Formula & Space group & System & Functional & Remark & Result & experiment \\
\hline
Ga2SeS & - & sheet & DFT (r2SCAN) & doubtful & IP 6.14 eV & - \\
VSSe & - & sheet & DFT (PBE) & - & DOS near E$_{F}$ (about ±0.4 eV) 0.584 states/eV per atom; degree of spin polarisation around E$_{F}$ 13.06 %; maximum site-projected spin moment 0.729 Bohr magnetons & - \\
zinc-blende SnC & F$\bar{4}$3m & (110) surface plane, 9.0 Å film, hydrogen-capped & r²SCAN+D3(BJ) & doubtful: it includes the strain energy of another functional's geometry & surface formation energy with respect to the bulk and H$_{2}$ molecules -0.037 J/m^2 & - \\
ordered GaTe$_{0.375}$Se$_{0.375}$S$_{0.25}$ & P3m1 & neutral selenium-site vacancy (site 2 of 3), 48-atom cell, from the pure elements & PET-OMat-S+D3(BJ) (machine-learned potential) & - & E$_{f}$ 3.01 eV & - \\
In$_{2}$CTe & R3m & neutral indium-site vacancy (3-fold site), under -1% of biaxial strain in the (0001) plane (on the ordered crystal's own axes), 28-atom cell & DFT (PBE) & - & calculated HOMO-LUMO gap 0.000 eV & - \\
AlN & Fm-3m & (110) surface, 21.5 Å film & DFT (PBEsol) & - & IP 4.58 eV & AlN (P63mc): ionisation energy 9.5 eV (air-exposed epitaxial film, unchanged after sputter and anneal, synchrotron ARUPS) \\
RuNiSi$_{4}$ & P4/mmm & - & DFT (PBE) & without LO-TO splitting & maximum zone-center phonon frequency (no LO-TO splitting) 382 1/cm & - \\
Si$_{2}$N$_{2}$O & - & (010)-oriented film, about 8 Å thick & PBE+D3 & - & electron affinity (EA) 3.53 eV & - \\
Tl$_{4}$HF$_{3}$ & - & nanosheet & HSE03 & doubtful & electron affinity (EA) 2.22 eV & - \\
Hf2Zr2Se5Te3 & Pm & sheet, 1 layer & PBE+D3(BJ) & - & average nearest-neighbor distance 2.723 Å; height difference Δz between the highest and lowest atoms 3.457 Å; unit-cell parameter a 3.789 Å; unit cell dimension b 13.12 Å & - \\
MgCu3 & R-3m & - & revPBE & - & calculated band gap 0.00 eV & - \\
ZnGeBr$_{6}$ & R3 & - & HSE06@PBE & - & calculated direct gap E$_{g}$,dir 2.432 eV & - \\
LiIr$_{3}$ & Imm2 & (100) surface plane, 6.7 Å film & optB88-vdW & doubtful: it includes the strain energy of another functional's geometry & specific surface energy 2.98 J/m^2 & - \\
1T-TiSe$_{2}$ & - & nanosheet, 1 layer & DFT (r2SCAN) & - & vacuum work function 5.43 eV & - \\
ZnI$_{2}$O$_{6}$ & P2$_{1}$ & - & DFT (r2SCAN) & - & unit-cell parameter a 5.497 Å; unit cell dimension b 5.119 Å; lattice constant c 9.423 Å; lattice angle β of the conventional cell 90.54 deg & a = 5.465, b = 10.952, c = 5.129 Å (monoclinic, 300 K, c setting, powder XRD, on the paper's own axes) \\
ordered InAs$_{0.25}$P$_{0.25}$Sb$_{0.5}$ & Pm & - & DFT (PBE) & - & cell volume per atom 32.0 Å3/atom & - \\
Sr$_{2}$ZrSnO$_{6}$ & I4/m & nitrogen on the oxygen site (6-fold site), 8.33% N & DFT (r2SCAN) & - & net μ$_{spin}$ per cell 1.001 Bohr magnetons; maximum site-projected spin moment 0.553 Bohr magnetons & - \\
H$_{2}$Cd$_{2}$O$_{2}$BrCl & P3m1 & (11$\bar{2}$0) surface plane, 9.2 Å film & DFT (r2SCAN) & - & calculated band gap 3.25 eV & - \\
ordered Zn$_{0.5}$Cd$_{0.5}$PO$_{3}$ & R3 & - & SevenNet-0+D3(BJ) (machine-learned potential) & doubtful: the cell and its end members may not have kept one structure & alloy formation enthalpy from the R3 parent compounds CdPO$_{3}$ and ZnPO$_{3}$ 11.55 meV atom⁻¹ & - \\
HfRuTiN$_{3}$ & Imm2 & (010) surface plane, 6.2 Å film & DFT (PBEsol) & - & vacuum work function 3.35 eV & - \\
Mg2SnGeO6 & R3 & - & DFT (PBE) & doubtful & directionally averaged hole effective mass (harmonic mean) 1.978 m_e & - \\
ordered KBa$_{1.5}$Sr$_{0.5}$Ca & R3m & - & PET-OMAD-S (machine-learned potential) & - & Hill shear modulus 2.55 GPa; polycrystalline Young's modulus (Hill) 7.08 GPa; C$_{11}$ 15.31 GPa; C$_{12}$ 8.15 GPa; C$_{13}$ 7.86 GPa; C$_{33}$ 16.03 GPa & - \\
MgFeClBr$_{3}$ & - & nanosheet & hybrid DFT (HSE06) & doubtful & electron affinity (EA) 4.07 eV & - \\
Ga10AlInP10As2 & P1 & - & DFT (PBE) & - & calculated widest DOS gap near the Fermi level E$_{F}$ 0.565 eV; calculated HOMO-LUMO gap 0.565 eV & - \\